Li2SiS3 (space group Cc, monoclinic) by HSE06 -> mass per unit volume 1.965 g cm⁻³, average nearest-neighbor distance 2.199 Å, a 6.496 Å, unit-cell parameter c 6.227 Å, β (conventional cell) 103.7 °, mean nearest-neighbour (NN) distance of sulfur for a coordination number of 4 2.347 Å; vs measured: Li2SiS3 (equilibrium orthorhombic, Cmc21): density = 1.97 g/cm³ (calculated from lattice parameters)
TiB3N4 (space group Pm, monoclinic) by r2SCAN-L -> D(E) averaged from about 0.2 eV below to about 0.2 eV above E_F 0.206 states/eV per atom
VBiO5 (space group C2/c, monoclinic), (001) in-plane biaxial strain of +0.75% by PBEsol -> volume per atom 16 Å3/atom
Ni6BiSb (space group Cmmm) by PET-OMat-S (machine-learned potential) -> heat of formation 0.0 eV per atom
MgTe (space group F-43m, cubic) by MACE-MPA-0+D3(BJ) (machine-learned potential) -> volume per atom 33 Å3/atom; vs measured: MgTe (P63mc): volume = 33.00 Å³/atom (diffraction)
Zr4N (space group Pm-3m, cubic) by PET-OMat-S (machine-learned potential) -> volume per atom 19 Å3/atom
half-Heusler TiIrSb (space group F-43m) by WC -> heat of formation -0.8 eV per atom
SiSSe (space group C2/m, monoclinic), (001) in-plane biaxial strain of -3% by HSE06+D3 -> longest S–neighbour distance in the first coordination sphere 2.120 Å, ε_⊥ (normal to the (001) plane) 0.651 %
LiPd2Au9 (space group P-3m1, trigonal) by r²SCAN -> softest optical mode frequency at q = 0 (negative if unstable) 45.65 1/cm
BeCd4SeTe4 (space group Imm2, orthorhombic) by PET-OMat-S (machine-learned potential) -> volume per atom 32 Å3/atom
MoAg3 (space group Pmmm) by SG4 -> softest optical mode frequency at q = 0 (negative if unstable) 65.14 1/cm
Nb2Mo3 (space group C2/m, monoclinic) by mBEEF -> volume per atom 16 Å3/atom
Bi4Sb2Se3 (space group P-3m1) by rVV10 -> B_0 43 GPa
Pt5Li (space group P4/mmm) by HSE06 (remark: without LO-TO splitting) -> highest Γ-point phonon frequency 435 1/cm
Zn2CdHgS3Se (space group Pm, monoclinic), (001) in-plane biaxial strain of -1.2% by PET-OMAD-S (machine-learned potential) -> softest optical mode frequency at q = 0 (negative if unstable) 24.77 1/cm
PrNiC2 (space group Amm2, orthorhombic) by MS-B86bl -> D(E) averaged from about 0.2 eV below to about 0.2 eV above E_F 0.614 states/eV per atom, Fermi velocity averaged over the Fermi surface 1.883 10⁵ m/s, spin polarisation in the vicinity of the Fermi level 44.95 %, highest spin moment of any atom 2.068 μB
LaCdSi (space group I41md, tetragonal) by PET-OMAD-S (machine-learned potential) -> heat of formation -0.5 eV per atom
Au6LiAgZn4 (space group I4/mmm, tetragonal) by PBEsol -> volume per atom 16 Å3/atom
Sc2ZnO4 (space group R3m, rhombohedral), 8 GPa by r²SCAN -> dilatation ΔV/V -4.375 %
TaNb3Mo4 (space group Pmmm) by PBEsol -> heat of formation -0.1 eV per atom
Mg2Sc2Cu (space group I4/mmm) by LDA -> elastic stiffness c33 58.98 GPa, elastic stiffness c44 56.65 GPa, ν_VRH 0.294, longitudinal wave speed c_L in a polycrystal 5.356 km s⁻¹, shear sound speed (polycrystalline) 2.890 km s⁻¹, Debye temperature (elastic) 358.8 K
Cd4HgSe5 (space group R3m) by vdW-DF3-opt1 -> volume per atom 29 Å3/atom
Ga2AlN2Sb (space group Cm, monoclinic) by r²SCAN -> volume per atom 15 Å3/atom
CsRbLi2S2 (space group P4mm, tetragonal) by PBEsol -> Debye temperature (elastic) 239.4 K
ordered MgSe0.5Te0.5 (space group P3m1, trigonal) by r²SCAN -> elastic stiffness c33 69.03 GPa, elastic stiffness c44 13.51 GPa, ν_VRH 0.340, longitudinal wave speed c_L in a polycrystal 4.209 km s⁻¹, shear sound speed (polycrystalline) 2.071 km s⁻¹, Debye temperature (elastic) 223.3 K
ordered NbS1.75Se0.25 (space group Cm, monoclinic) by HSE06+D3(BJ) -> volume per atom 19 Å3/atom
MgTa2S6 (space group C2/m, monoclinic) by PBEsol -> average electron effective mass 1.23 m_0
TiNiSi4 (space group R-3m) by PET-OMAD-S (machine-learned potential) -> G_VRH 69.21 GPa, VRH-averaged elastic modulus E 177.8 GPa, elastic stiffness c11 208.3 GPa, elastic stiffness c12 109.7 GPa, elastic stiffness c13 85.44 GPa, elastic stiffness c33 260.0 GPa
MoRu3Al2 (space group Cmmm, orthorhombic) by HSE06 -> volume per atom 14 Å3/atom
Ti4IrPt3Ge4 (space group P-43m, cubic) by PET-OMAD-S (machine-learned potential) -> shear sound speed (polycrystalline) 2.216 km s⁻¹, Debye temperature (elastic) 287.2 K
ordered AlP0.5Sb0.5 (space group Pmn21, orthorhombic) by PBEsol (remark: without LO-TO splitting) -> highest Γ-point phonon frequency 408 1/cm
NbMo2Ir (space group Ama2) by PBEsol -> a 4.994 Å, b lattice parameter 7.082 Å, unit-cell parameter c 7.051 Å, mass per unit volume 12.70 g cm⁻³, average nearest-neighbor distance 2.565 Å